First-principles data

[PET-OMat-S (machine-learned potential)] β-Sc3LaB4O12 (space group R32, No. 155), -1% uniaxial strain parallel to [1-100]: volume = 11.4 Å³/atom; vs lab value: unstrained Sc3LaB4O12 (Cc): volume = 11.10 Å³/atom (diffraction)
[revPBE] BiGaO3 (space group R-3c): volume = 12.3 Å³/atom
[GFN1-xTB (tight binding)] h-BN (space group P63/mmc, No. 194), -2.4% uniaxial strain parallel to [11-20]: volume = 9.1 Å³/atom; vs lab value: unstrained BN (P63/mmc): volume = 9.04 Å³/atom (diffraction)
[DFT (PBE)] orthorhombic VOTe (space group Cmmm, No. 65): volume = 16.8 Å³/atom
[DFT (r2SCAN)] triclinic AlYIn2N4 (space group P1, No. 1): volume = 14.7 Å³/atom
[DFT (PBE)] infinite-layer SrFeO2 (space group P4/mmm), spins alternating (110) planes: volume = 14.0 Å³/atom; vs lab value: SrFeO2 (P4/mmm): volume = 13.84 Å³/atom (diffraction)
[DFT (PBE)] YNbSi2 (space group Pmn21): volume = 18.2 Å³/atom
[PET-OMat-S+D3(BJ) (machine-learned potential)] trigonal SnHfS4 (space group P-3m1, No. 164): volume = 22.1 Å³/atom
[PET-OMat-S (machine-learned potential)] HfRhGe (space group P-62m): volume = 16.6 Å³/atom
[DFT (PBEsol)] cubic Pt3Cd (space group Pm-3m, No. 221): volume = 15.8 Å³/atom
[PET-OMAD-S (machine-learned potential)] rhombohedral SnZn5 (space group R32, No. 155), P = 10 GPa: volume = 15.1 Å³/atom
[SevenNet-l3i5 (machine-learned potential)] monoclinic MnCdSeTe (space group Cm, No. 8), (001)-plane biaxial strain: -1%: volume = 30.3 Å³/atom